Computed values

MgZn4S4Se (space group R3m) | DFT-r2SCAN | volume per atom: 20.8 Å³/atom
NbRhCo2 (space group P4/mmm, #123) | DFT-r2SCAN | volume per atom: 12.7 Å³/atom
MgZnO2 (space group R3m, #160), (10-10)-plane biaxial strain: +1.2% | rigid-ion Morse (force field) | volume per atom: 12.0 Å³/atom
B4P3Sb (space group Amm2, #38), uniaxial strain ε = -0.75% along [100] | DFT-PBEsol | volume per atom: 13.0 Å³/atom
Rb2SnCd2Te4 (space group C2/m, #12) | r2SCAN+SOC | volume per atom: 36.9 Å³/atom
SrGe2 (strontium digermanide) (space group R-3m, #166) | optPBE-vdW | volume per atom: 27.4 Å³/atom; vs experiment: SrGe2 (P-3m1): volume 25.11 Å³/atom (diffraction)
HfS2 (space group R-3m) | r2SCAN+D3(BJ)+SOC | volume per atom: 22.8 Å³/atom
Hf3Se2 (space group I4/mmm, #139) | HSE06+D3(BJ) | volume per atom: 19.7 Å³/atom
RuPt (space group Pm-3m, #221) | PET-MAD-S 1.6 (machine-learned potential) | volume per atom: 14.6 Å³/atom
RbBa2TaO5 (space group Immm, #71), (010)-plane biaxial strain: +0.8% | DFT-r2SCAN | volume per atom: 18.0 Å³/atom
GaAlAsSb (space group Pmm2, #25), (001)-plane biaxial strain: -0.8% | DFT-PBEsol | volume per atom: 25.5 Å³/atom
SrMgBiH (space group P4/nmm) | SevenNet-l3i5 (machine-learned potential) | volume per atom: 25.1 Å³/atom
LiNbO3-type magnesium titanium trioxide (space group R3c, #161), (10-10)-plane biaxial strain: -1% | DFT-r2SCAN | volume per atom: 10.1 Å³/atom; vs experiment: unstrained MgTiO3 (R-3): volume 10.26 Å³/atom (diffraction)
CuIn3P2Te2 (space group P-4m2, #115) | HISS | volume per atom: 27.5 Å³/atom
Nb3Te2 (space group I4/mmm, #139), (001)-plane biaxial strain: -1% | HSE06+D3(BJ) | volume per atom: 20.1 Å³/atom
K4TeSe (space group P4/mmm) | vdW-DF-cx | volume per atom: 41.2 Å³/atom
Na2PbHgCl6 (space group R3, #146) | DFT-PBEsol | volume per atom: 26.6 Å³/atom
HfPdCoSi2 (space group I-4m2, #119) | DFT-r2SCAN | volume per atom: 14.3 Å³/atom
A15 Nb3Si (space group Pm-3n), +1% uniaxial strain along [110] | PET-MAD-S 1.6 (machine-learned potential) | volume per atom: 16.8 Å³/atom; vs experiment: unstrained Nb3Si (Pm-3m): volume 18.79 Å³/atom (diffraction)
Rh4TiAl5 (space group P4/mmm, #123) | PET-OMat-S (machine-learned potential) | volume per atom: 14.1 Å³/atom
NaSbO2 (sodium metaantimonite) (space group C2/c, #15) | DFT-PBEsol | volume per atom: 15.2 Å³/atom
Sn4PbSe5 (space group I4/m, #87), under 8 GPa | MACE-MPA-0 (machine-learned potential) | volume per atom: 24.9 Å³/atom
Au3As (space group Pm-3m, #221) | r2SCAN+D3(BJ) | volume per atom: 28.8 Å³/atom
ScAg2In4 (space group P4/mmm, #123) | optB88-vdW | volume per atom: 22.6 Å³/atom